Formula	Space group	Case	Theory	Remark	Result	measured
SnO	P2$_1$2$_1$2$_1$, #19	(010) slab, t$_{film}$ = 5.4 Å	r2SCAN	-	E$_{vac}$ − E$_{CBM}$ 3.28 eV	SnO (P4/nmm): electron affinity = 3.8 eV (printed film about 4 nm thick, UPS)
MnFe6CoB4	Cmm2	neutral Mn-on-B antisite (next to 2 B, 2 Co, 4 Fe and 2 Mn), 36-atom cell	r²SCAN+rVV10	doubtful	D(E) averaged from about 0.4 eV below to about 0.4 eV above E$_F$ 0.517 states/eV per atom; spin polarization near the Fermi level -30.66 %; net spin magnetic moment per cell 50.68 μ_B; largest local spin magnetic moment μ$_{spin}$ 2.699 μ_B	-
Cs$_4$F$_3$Br	Pmmm, #47	-	r2SCAN	doubtful	hole effective mass (harmonic mean over directions) 1.083 m_0	-
TaWN	P4/nmm, #129	(100) slab, t$_{film}$ = 6.1 Å	HSE06	-	calculated energy band gap 0.00 eV	-
HfZr$_3$CN$_3$	P4mm, #99	neutral zirconium vacancy (V$_\text{Zr}$) (next to 4 C and 2 N), 32-site supercell	rev-vdW-DF2	-	D(E) averaged from about 0.4 eV below to about 0.4 eV above E$_F$ 0.230 states/eV per atom	-
Mg$_2$YAs$_2$	P$\bar{3}$m1, #164	-	optB88-vdW	-	D(E) averaged from about 0.2 eV below to about 0.2 eV above E$_F$ 0.350 states/eV per atom	-
LaTl$_5$S$_4$	C2/m, #12	-	PBEsol	-	m$_e$* 0.32 m_0	-
BaSr$_2$O	Fd$\bar{3}$m, #227	lanthanum-for-strontium substitution (La$_\text{Sr}$), site fraction 1/16	MACE-MPA-0 (machine-learned potential)	-	substitution energy -0.28 eV	-
TiPt$_2$Se$_3$Te$_3$	P3m1, #156	neutral antisite titanium on the tellurium sublattice (Ti$_\text{Te}$) (site 3 of 3), 36-site supercell	r²SCAN+D3(BJ)	-	D(E) averaged from about 0.4 eV below to about 0.4 eV above E$_F$ 0.440 states/eV per atom; spin polarization near the Fermi level 27.39 %; net spin magnetic moment per cell 0.854 μ_B; largest local spin magnetic moment μ$_{spin}$ 0.298 μ_B	-
RhCoNi$_4$Al$_6$	Pmm2, #25	zinc-for-nickel substitution (Zn$_\text{Ni}$) (site 4 of 4), site fraction 1/8	PBEsol	-	substitution energy 1.47 eV	-
MoPt$_8$	I4/mmm, #139	-	SCAN+rVV10	-	D(E) averaged from about 0.2 eV below to about 0.2 eV above E$_F$ 0.942 states/eV per atom	-
ZnSe	Pmmn	(010) surface, 12.3 Å film	HSE12s	-	calculated direct gap E$_g$,dir 2.833 eV	bulk ZnSe (cubic, F-43m): band gap = 2.67 eV (300 K)
Mo3VTe8	P-6m2	neutral V-on-Te antisite (site 1 of 4), 36-atom cell, from the pure elements	SOGGA	doubtful: it includes the strain energy of another functional's geometry	ΔE$_f$ 3.01 eV	-
ZrPtSi	P$\bar{6}$2m, #189	(10$\bar{1}$0) slab, t$_{film}$ = 15.1 Å	r²SCAN+D3(BJ)	-	vacuum work function 4.47 eV	-
InGaAl4P6	P3m1	neutral P vacancy (site 6 of 6), 36-atom cell, from the pure elements	HSE06	doubtful: it includes the strain energy of another functional's geometry	ΔE$_f$ 4.37 eV	-
MgCd$_4$Te$_5$	R3m, #160	antimony-for-tellurium substitution (Sb$_\text{Te}$) (site 4 of 5), site fraction 1/20	r2SCAN	-	length of lattice vector a 4.612 Å; unit-cell parameter c 56.87 Å; average of the 4 shortest interatomic distances from the doping site 2.796 Å; ΔV$_{atom}$/V$_{atom}$ -0.130 %	-
MgIn$_2$HfO$_6$	R3, #146	neutral antisite indium on the hafnium sublattice (In$_\text{Hf}$), 40-site supercell	PBEsol	-	net spin magnetic moment per cell 0.999 μ_B; largest local spin magnetic moment μ$_{spin}$ 0.110 μ_B	-
Pt2Pd7	P-31m	(11-20) surface, 4.8 Å film	HISS	-	D(E) averaged from about 0.2 eV below to about 0.2 eV above E$_F$ 0.893 states/eV per atom	-
MgHfPtZn	F$\bar{4}$3m, #216	-	SG4	-	D(E) averaged from about 0.4 eV below to about 0.4 eV above E$_F$ 0.410 states/eV per atom	-
CoAuIn$_3$	P3m1, #156	-	HSE06	doubtful: the average over energy may be far from the value at the Fermi level itself, and can even change the other way	D(E) averaged from about 0.4 eV below to about 0.4 eV above E$_F$ 0.277 states/eV per atom	-
V$_3$Cu$_2$	I4/mmm, #139	(001) slab, t$_{film}$ = 6.9 Å	r2SCAN	-	vacuum work function 4.57 eV	-
InBiTe$_2$	Cm, #8	-	MACE-MPA-0 (machine-learned potential)	-	cell volume per atom 35.8 Å³ per atom	-
Ti$_2$S$_3$	P$\bar{3}$1c, #163	neutral titanium vacancy (V$_\text{Ti}$) (site 3 of 3), 40-site supercell, μ_Ti at the Ti-rich limit	r2SCAN	-	ΔE$_f$ 3.67 eV	-
tetragonal TaRu	-	-	optB88-vdW	-	D(E) averaged from about 0.4 eV below to about 0.4 eV above E$_F$ 1.007 states/eV per atom	-
Pt3Se4Te2	R3	As substituting for Te (site 2 of 2), 1 in 8	optB88-vdW	doubtful: it includes the strain energy of another functional's geometry	substitution energy 0.09 eV	-
brookite TiO$_2$	-	-	MACE-MPA-0 (machine-learned potential)	-	cell volume per atom 11.1 Å³ per atom	volume = 10.72 Å³/atom (diffraction)
Ta$_3$Cu$_2$Al$_3$	P3m1, #156	(11$\bar{2}$0) slab, t$_{film}$ = 4.4 Å	r2SCAN	-	surface energy per unit area 1.74 J/m2	-
Sr$_3$BiO$_6$	R$\bar{3}$, #148	antimony-for-bismuth substitution (Sb$_\text{Bi}$) (site 2 of 2), site fraction 1/4	r2SCAN	doubtful	substitution energy -2.56 eV	-
La2BiO2	I4/mmm	Pd substituting for Bi, 1 in 5	r2SCAN	-	length of lattice vector a 4.091 Å; unit-cell parameter c 14.09 Å; average of the 20 shortest interatomic distances from the doping site 4.017 Å; ΔV$_{atom}$/V$_{atom}$ -0.298 %	-
CaPt$_3$Al$_2$	P6/mmm, #191	-	vdW-DF2	-	cell volume per atom 19.3 Å³ per atom	-
Ir$_4$Co$_5$	-	thin (110)-oriented layer, thickness ≈ 11 Å, indexed as {100} in the underlying cubic cell	PBEsol	-	total magnetic moment per atom 0.79 Bohr magnetons per atom	-
CaAgF4	I41/a	(101) surface, 9.9 Å film	OFR2	-	vacuum work function 6.68 eV	-